{"compound": "ordered Ga0.5Al0.5P0.375As0.625", "space_group": "Pm", "method": "HSEsol", "computed Eg (direct) [eV]": 1.813}
{"compound": "marcasite-type RuP2", "system": "-3% (100) biaxial strain", "method": "PBEsol", "remark": "doubtful: the gap is so narrow that the bands may be crossed or inverted", "computed Eg (direct) [eV]": 0.957}
{"compound": "Pb7S5Te2", "space_group": "C2/m", "method": "r²SCAN+rVV10", "computed Eg (direct) [eV]": 0.493}
{"compound": "perovskite SrBiO3", "method": "HSE06@PBE", "computed Eg (direct) [eV]": 1.958}
{"compound": "ordered W0.75Mo0.25Se2", "space_group": "P-6m2", "method": "WC", "computed Eg (direct) [eV]": 1.142}
{"compound": "SnCO4", "space_group": "Cc", "system": "-1% biaxial strain in the (001) plane", "method": "PBE", "computed Eg (direct) [eV]": 2.680}
{"compound": "Sc2YInO6", "space_group": "R3", "system": "+1.5% biaxial strain in the (0001) plane", "method": "r²SCAN", "computed Eg (direct) [eV]": 4.015}
{"compound": "theta-Al2O3", "method": "PBE0@PBE", "computed Eg (direct) [eV]": 7.282, "lab value": "Al2O3 (R-3c): band gap 8.8 eV"}
{"compound": "cubic CsPbBr3", "space_group": "Pm-3m", "method": "GW (G0W0@PBEsol)", "computed Eg (direct) [eV]": 2.467}
{"compound": "ordered PtSe0.25S1.75", "system": "isolated sheet", "method": "GLLB-SC", "computed Eg (direct) [eV]": 2.796}
{"compound": "Si", "method": "LAK", "computed Eg (direct) [eV]": 2.963, "lab value": "smallest direct gap 3.4 eV (300 K)"}
{"compound": "In2GaP3", "space_group": "P3m1", "method": "HSE06@PBE", "computed Eg (direct) [eV]": 1.323}